Calculated properties

With r2SCAN+rVV10, we obtain for La4SnI5 (C2/m) a shear modulus of 13 GPa and a Young's modulus of 32 GPa.
With DFT-r2SCAN, we obtain for the Fe3ZrGe2(10-12) surface (P6_3/mmc) a surface energy of 1.97 J/m2.
Calculations on TiSc3O (Pm-3m) with r2SCAN+rVV10 yield a volume of 17.8 Å³/atom.
Calculations on the ZnBaTe2O7(010) surface (Ama2) with r2SCAN+rVV10 yield a semilocal electron affinity of 2.30 eV and a semilocal ionisation energy of 4.91 eV.
Calculations on Li3CaMnN3 (R-3) with DFT-r2SCAN yield a bulk modulus of 93 GPa.
Calculations on the Nb2ThO7(20-1) surface (C2/m) with DFT-r2SCAN yield a surface energy of 0.78 J/m2.
With DFT-r2SCAN, we obtain for RbC4O4N3H2 (P21/c) a formation energy of -0.71 eV/atom.
Calculations on Ga2InNi3 (P6/mmm) with DFT-r2SCAN yield a density of 8.06 g/cm³, an energy above competing phases of -2 meV/atom, a cohesive energy of 4.00 eV/atom and a states at Fermi level of 0.44 per eV per atom.
Calculations on Br_i in K2Cs2TeO5 (P4_2/mnm) with DFT-r2SCAN (remark: may include the filling of a band) yield a binding energy of one added Br atom of -0.42 eV.
With r2SCAN+rVV10, we obtain for the (100) surface of TlSb15Br48 (Cm) a surface energy of 0.15 J/m2.
With DFT-r2SCAN, we obtain for MoBa2N3 (P-1) a volume of 19.6 Å³/atom.
With DFT-r2SCAN, we obtain for VLiN2 (Pna2_1) an energy of the cheapest swap of two unlike atoms of 2.29 eV.
Calculations on Yb2Te5O13 (P-1) with DFT-r2SCAN (remark: the magnetic order is undecided) yield a net magnetic moment of 0.00 μB/atom.
With DFT-r2SCAN, we obtain for Al2Hf3 (P4_2/mnm) a formation energy of -0.38 eV/atom.
With r2SCAN+rVV10, we obtain for Ag6SbF12 (R-3) a density of 5.66 g/cm³, an energy above competing phases of 53 meV/atom, a cohesive energy of 3.31 eV/atom and a states at Fermi level of 0.34 per eV per atom.
Calculations on the ordered Sb2Te2.5Se0.5(40-1) surface (Cm) with r2SCAN+rVV10 yield a surface energy of 0.30 J/m2.
Calculations on ZnTiTa2O8 (P2) with DFT-r2SCAN yield a density of 7.57 g/cm³, an energy above competing phases of 13 meV/atom and a cohesive energy of 6.65 eV/atom.
With HSE06 with spin-orbit coupling, we obtain for Ag2ZnGeTe4 (I-4) a band gap by HSE06 with spin-orbit coupling of 0.67 eV and an inversion energy by HSE06 (negative if inverted) of 0.68 eV.
With DFT-r2SCAN, we obtain for LaRu2Al2B (P4/mmm) a calculated band gap of 0.00 eV.
With r2SCAN+rVV10, we obtain for zirconium trisulfide (P2_1/m) a density of 3.72 g/cm³, an energy above competing phases of -92 meV/atom and a cohesive energy of 5.24 eV/atom. Experimentally, it has a density of 3.66 g/cm³ (monoclinic, 298 K).
With DFT-r2SCAN, we obtain for AuScO2 (P63/mmc) a bulk modulus of 150 GPa.
With r2SCAN+U, we obtain for Ti2MnCaO6 (R3) a bulk modulus of 160 GPa.
Calculations on CaNb2O6 (Pbcn) with PBE0 yield a band gap by PBE0 of 6.11 eV.
Calculations on CoCu2Ba2O2S2 (I4/mmm) with DFT-r2SCAN yield a largest atomic moment of 2.38 μB and a magnetisation of 0.00 T. Experiment gives it an ordered moment of 4.5 μB (for Co, 5 K, powder neutron diffraction).